We ran r2SCAN on rhombohedral Al4Rh2Ru in R3m (+2% biaxial strain in the (0001) plane) and found that its lattice strain perpendicular to the (0001) planes is -0.921 %.
We ran r2SCAN on ZnB2GeN4 in I-42m and found that its volume per atom is 8.3 Å³ per atom.
We ran CHGNet 0.3.0+D3(BJ) (machine-learned potential) on monoclinic Al3In2N7Sc2 in Cm (-2.4% uniaxial strain along [010]) and found that its volume per atom is 10.5 Å³ per atom.
When orthorhombic GePb8Sn in Imm2 is calculated with WC, the density of states within about 0.2 eV of the Fermi energy is 0.256 states/eV per atom.
When tetragonal Cu4HfYZr6 in I4mm is calculated with r2SCAN, the calculated bandgap is 0.00 eV.
We ran PET-MAD-S 1.6 (machine-learned potential) on La2Pt4InSi3 in P-4m2 and found that its volume per atom is 19.2 Å³ per atom.
When trigonal BiGeLaN2O2 in P3m1 is calculated with PBEsol, the hole effective mass m_h* harmonically averaged over directions is 0.989 m0.
We ran MACE-MPA-0 (machine-learned potential) on Sr2IrO4 in P4/mmm (-1% biaxial strain in the (100) plane) and found that its volume per atom is 16.5 Å³ per atom. Experiment gives unstrained Sr2IrO4 (I41/acd) a volume of 13.89 Å³/atom (diffraction).
We ran PBEsol on tetragonal MgO4V2 in I41/amd (at 5 GPa) and found that its largest on-site spin moment is 1.516 Bohr magnetons. In experiments on MgO4V2 (I41/amd) at ambient pressure, the ordered moment is 0.7 μB (for V, neutron diffraction).
We ran r2SCAN on tetragonal Hg2Mg2S3Te in P4mm and found that its E_form is -0.75 eV/atom.
When hexagonal AgAlMg2 in P63/mmc is calculated with r2SCAN, the volume per atom is 19.2 Å³ per atom.
When Ti3MoN4 in R-3m (+3% biaxial strain in the (0001) plane, other dimensions held) is calculated with PBEsol, the density of states within about 0.2 eV of the Fermi energy is 0.506 states/eV per atom, the E(ε) − E(0) is 34.36 meV per atom and the average in-plane normal stress (+ tensile, − compressive) is 18.52 GPa.
When monoclinic BaCuMnTe3 in P21/m is calculated with PBEsol, the volume per atom is 27.6 Å³ per atom.
We ran rVV10 on rhombohedral Al5As3In3Sb5 in R3m (remark: doubtful: it includes the strain energy of another functional's geometry) and found that its E_form is -0.17 eV/atom.
When Cd6ZnS2Se5 in R3m (-2.4% biaxial strain in the (0001) plane) is calculated with r2SCAN, the a is 4.133 angstrom, the c is 74.50 angstrom, the mass density is 5.418 g cm⁻³, the average nearest-neighbour interatomic distance is 2.547 angstrom, the shortest center-to-vertex distance in the Se coordination polyhedron is 2.439 angstrom and the maximum first-shell bond length around selenium is 2.643 angstrom.
We ran PBEsol on trigonal Au3Co3CuIn3 in P3m1 and found that its calculated bandgap is 0.00 eV.